DFT results

formula  symmetry  system  functional  remark  highest-frequency Γ mode without LO–TO splitting [cm^-1]  experimental value
Pd2Cd5Cu  Cmmm  on the lattice of Pd2Cd5Au  PET-OMat-S (machine-learned potential)  doubtful: it relaxed to a cell whose proportions differ from the given one's by over 8%; without LO-TO splitting  164  -
beta-O2Pb  P42/mnm, No. 136  -0.75% strain applied along the [100] axis  LDA  without LO-TO splitting  669  unstrained O2Pb (P42/mnm): highest zone-centre phonon = 653 cm⁻¹ (Raman)
N3TaV2  P63mc, No. 186  -  PBEsol  without LO-TO splitting  720  -
B7N5P2  I-4m2  at 20 GPa  PBEsol  without LO-TO splitting  1179  -